[r2SCAN meta-GGA] B4 Fe3 Ir2 Y2 (Fmmm): calculated band gap Eg = 0.00 eV
[HSE06 hybrid DFT] Ag3 Cr8 Se16 Zn1 (R3m): calculated band gap Eg = 0.00 eV
[HSE06 hybrid DFT] Ba3Nb2O5S2 (I4/mmm): calculated band gap Eg = 0.00 eV
[HSE06 hybrid DFT] Ca1 N1 P1 Sr2 (P4/mmm): calculated band gap Eg = 1.07 eV
[HSE06 hybrid DFT] As1 Be2 H2 Rb1 (Cmcm): calculated band gap Eg = 3.09 eV
[r2SCAN meta-GGA] LuF3 (P-3m1): calculated band gap Eg = 7.26 eV
[HSE06 hybrid DFT] Be2 F6 Mg1 (C2/c): calculated band gap Eg = 10.34 eV
[HSE06 hybrid DFT] Ba1 In1 Nb1 O5 (C2/c): calculated band gap Eg = 4.07 eV
[r2SCAN meta-GGA] Cs1 F2 Np1 S1 (Cmcm): calculated band gap Eg = 0.00 eV
[HSE06 hybrid DFT] NbHSeS (R3m): calculated band gap Eg = 2.12 eV
[HSE06 hybrid DFT] C13H17NO2Se (P-1): calculated band gap Eg = 2.97 eV
[HSE06 hybrid DFT] scheelite-type PbWO4 (I4_1/a): calculated band gap Eg = 4.43 eV; vs measured: band gap 4.7 eV (thermoluminescence and photocurrent)
[HSE06 hybrid DFT] Cs1 O4 Pa1 Rb1 (I4mm): calculated band gap Eg = 0.58 eV
[HSE06 hybrid DFT] β-BaCu2S2: calculated band gap Eg = 1.45 eV; vs measured: BaCu2S2 (α, Pnma): band gap 2.3 eV
[r2SCAN meta-GGA] LiPaCS (R-3m): calculated band gap Eg = 0.62 eV
[HSE06 hybrid DFT] Hg2 Rb2 S1 Te2 (C2/m): calculated band gap Eg = 1.26 eV
[HSE06 hybrid DFT] Co1 Se5 Y6 (C2/m): calculated band gap Eg = 0.00 eV
[r2SCAN meta-GGA] Ag1 La1 Pd2 (Pmmn): calculated band gap Eg = 0.00 eV
[r2SCAN+rVV10] Ge1 Rb1 Sc1 Se3 (P2_1/m): calculated band gap Eg = 1.23 eV
[HSE06 hybrid DFT] Cu2 Lu1 O4 (C2/c): calculated band gap Eg = 1.83 eV
[r2SCAN meta-GGA] In3 La1 Ni2 (P6/mmm): calculated band gap Eg = 0.00 eV
[HSE06 hybrid DFT] Br4 O1 Rb1 W1 (C2/m): calculated band gap Eg = 1.16 eV
[HSE06 hybrid DFT] Cs4SeF2 (Cmcm): calculated band gap Eg = 2.95 eV
[HSE06 hybrid DFT] As2 Se1 (P-3m1): calculated band gap Eg = 0.00 eV